With DFT-PBEsol, we obtain for an Al substitutional on Sn in MoSnSi in P3_212 (16.7% Al) a lattice parameter a of 4.896 Å, a unit-cell parameter c of 6.900 Å, a mean distance between the dopant and its 10 nearest neighbours of 2.740 Å and a change in average atomic volume of -2.137 %.
Calculations on Sn substituting for Ti in HfTiN2 in Pmmn (1 in 8) with DFT-r2SCAN yield a lattice parameter a of 3.136 Å, a length of lattice vector b of 4.429 Å, a unit-cell parameter c of 6.228 Å, a mean distance between the dopant and its 6 nearest neighbours of 2.195 Å and a change in average atomic volume of 1.766 %.
Calculations on a (110)-cut slab of InLiO (about 9 Å thick (on the ordered crystal's own axes)) with DFT-PBE yield a lattice parameter a of 4.285 Å, a length of lattice vector b of 4.517 Å, a ⟨d_NN⟩ of 2.116 Å and a separation of the outermost nuclei along the surface normal of 7.034 Å.
With PBE+D3(BJ), we obtain for WMoS2Se2 in P3m1 (under +1.5% of biaxial strain in the (0001) plane) a lattice parameter a of 3.261 Å and a unit-cell parameter c of 12.36 Å.
With DFT-PBE, we obtain for H4FeO2Cl2 in C2/m a lattice parameter a of 8.167 Å, a length of lattice vector b of 8.413 Å and a unit-cell parameter c of 3.732 Å. Measurements on it find a = 7.352, b = 8.561, c = 3.637 Å (298 K, X-ray powder diffraction, on the paper's own axes).
Calculations on HfTe2 in P-3m1 with PBE+D3(BJ) yield a lattice parameter a of 3.883 Å, a unit-cell parameter c of 6.559 Å, a ρ_calc of 8.408 g/cm3, a ⟨d_NN⟩ of 2.870 Å and an average interlayer spacing of 6.559 Å. Experiment gives it a = 3.951, c = 6.659 Å (CdI2 type).
Calculations on Sc3In2N5 in Immm with DFT-PBEsol yield a lattice parameter a of 3.229 Å, a length of lattice vector b of 4.552 Å, a unit-cell parameter c of 16.00 Å, a ρ_calc of 6.137 g/cm3, a ⟨d_NN⟩ of 2.246 Å and a min. internuclear distance of 2.214 Å.
With DFT-r2SCAN, we obtain for ZrSnS4 in Imma a lattice parameter a of 7.343 Å, a length of lattice vector b of 7.390 Å, a unit-cell parameter c of 10.58 Å, a ρ_calc of 3.913 g/cm3, a ⟨d_NN⟩ of 2.563 Å and a mean interatomic distance between zirconium and its 6 nearest neighbouring atoms of 2.585 Å.